## Ti3Nb3C4 in P3m1
LDA results
ρ: 6.383 g/cm3
average distance from each atom to its closest neighbor: 2.107 Å
lattice parameter along the a axis: 3.065 Å
c-axis length: 15.04 Å
average distance from the Nb site to its first coordination shell: 2.167 Å

## Mo2SeS3, 2D sheet, uniaxial Δa/a0 = -0.8%, with a the shortest lattice vector
Stillinger-Weber (force field) results
ΔE vs. the undeformed cell: 0.559 meV atom⁻¹
in-plane uniaxial stress (+ tensile, − compressive): -0.779 N/m

## AlB3N4 in Imm2, No. 44, under an applied pressure of 6 GPa
PBE+D4 results
remark: doubtful
direction-averaged hole mass mh (harmonic mean): 1.132 m₀

## cubic spinel Rh2CuO4
revPBE results
remark: doubtful
electronic density of states near the Fermi level (within about 0.4 eV): 0.669 states/eV per atom

## Fe3Co in P4/mmm, No. 123
LAK results
remark: doubtful: it includes the strain energy of another functional's geometry
formation enthalpy: -0.1 eV/atom

## CoCsF3 in C2, No. 5
r2SCAN results
total magnetic moment per atom: 0.6 μ_B/atom

## Ti4CN3 in C2/m, +1.5% biaxial strain in the (001) plane
r2SCAN results
longest C–neighbour distance in the first coordination sphere: 2.143 Å
εzz (z normal to the (001) plane): -0.757 %

## α-Al3Y, -3.6% equibiaxial strain in (0001)
LDA results
mean atomic volume: 18 Å³/atom

## CoWTa in P3m1, No. 156, with the lattice vectors of TaWMo
PBE results
calculated band gap: 0.0 eV

## 3C-SiC in F-43m, +3.6% uniaxial strain along [110], other dimensions held
r2SCAN results
average distance from each atom to its closest neighbor: 1.892 Å
shortest bond length from Si to its first coordination sphere: 1.892 Å
longest Si–neighbour distance in the first coordination sphere: 1.925 Å

## InCu in P3m1, No. 156
MACE-MPA-0 (machine-learned potential) results
formation enthalpy: 0.2 eV/atom

## V3NbO8 in Cmmm, No. 65
r2SCAN results
remark: doubtful: it includes the strain energy of another functional's geometry
formation enthalpy: -2.7 eV/atom

## Mn6AuGaC2 in P4/mmm, -0.5% biaxial strain in the (100) plane
optB88-vdW results
total magnetic moment per atom: 1.4 μ_B/atom

## B4N3P in P-6m2, No. 187
PET-MAD-S 1.6+D3(BJ) (machine-learned potential) results
formation enthalpy: -0.3 eV/atom

## rock-salt NaF in Fm-3m
PET-MAD-S 1.6 (machine-learned potential) results
remark: without LO-TO splitting
highest-frequency Γ mode without LO–TO splitting: 268 1/cm
experimental value: highest zone-centre phonon 250.5 cm⁻¹

## InAl2Ga3N3P3 in P31m, No. 157, +3% equibiaxial strain in (11-20)
PBE results
ΔE vs. the undeformed cell: 16.21 meV atom⁻¹
mean in-plane stress σ∥ (positive = tensile): 5.597 GPa

## Ge5Si3 in Cm, +1.5% uniaxial strain along [100]
HSE06@PBE results
calculated minimum vertical band gap: 1.292 eV

## Zn4MgO5 in R3m, No. 160
PBE results
calculated band gap: 0.9 eV
experimental value: Mg0.2Zn0.8O (wurtzite, P63mc): band gap 3.58 eV (film, 300 K, UV-Vis transmittance and reflectance)

## YC6 in P63/mmc, No. 194
MACE-MPA-0 (machine-learned potential) results
mean atomic volume: 11 Å³/atom

## AlN in F-43m, +1.6% biaxial strain in the (001) plane, other dimensions held
PBEsol results
remark: without LO-TO splitting
highest-frequency Γ mode without LO–TO splitting: 624 1/cm
experimental value: AlN (F-43m): highest zone-centre phonon 646 cm⁻¹ (film, infrared spectroscopic ellipsometry)

## TiO2-II in Pbcn, -1% uniaxial strain along [001]
r2SCAN0 results
calculated minimum vertical band gap: 5.368 eV
experimental value: unstrained TiO2 (anatase, I41/amd): smallest direct gap 3.5 eV

## Sn2Fe in I4/mcm, No. 140, spin-restricted
WC results
electronic density of states near the Fermi level (within about 0.4 eV): 1.155 states/eV per atom

## diamond-cubic Ge in Fd-3m, No. 227
PET-OMat-S (machine-learned potential) results
mean atomic volume: 24 Å³/atom
experimental value: volume 22.64 Å³/atom (298 K, diffraction)

## InSb-I, -2% uniaxial strain parallel to [001]
PBE results
ρ: 5.477 g/cm3
average distance from each atom to its closest neighbor: 2.856 Å
shortest bond length from Sb to its first coordination sphere: 2.856 Å
longest Sb–neighbour distance in the first coordination sphere: 2.856 Å
⟨ε⊥⟩: 0.707 %
experimental value: unstrained InSb (F-43m): density 5.775 g/cm³ (298 K)